Benchmark for stranskiite (CuZn2(AsO4)2)

### Volume
| source | value | notes |
|---|---|---|
| lab | 12.04 Å³/atom | diffraction |
| DFT (r2SCAN) | 11.99 Å³/atom | calculated |
| PET-OMat-S+D3(BJ) (machine-learned potential) | 12.23 Å³/atom | calculated |
| DFT-PBE | 12.71 Å³/atom | calculated |
| MACE-MPA-0 (machine-learned potential) | 12.83 Å³/atom | calculated |
| DFT-PBEsol | 12.04 Å³/atom | calculated |
| hybrid DFT (HSE06) | 12.23 Å³/atom | calculated |
| r²SCAN+U | 11.99 Å³/atom | calculated |

### Density
| source | value | notes |
|---|---|---|
| lab | 5.23 g/cm³ | stranskiite, printed as specific gravity |
| lab | 5.1 g/cm³ | stranskiite, single crystal, from X-ray cell |
| DFT (r2SCAN) | 5.03 g/cm³ | calculated |
| hybrid DFT (HSE06) | 4.93 g/cm³ | calculated |
| DFT-PBE | 4.75 g/cm³ | calculated |
| r²SCAN+U | 5.03 g/cm³ | calculated |
| DFT-PBEsol | 4.979 g/cm³ | calculated |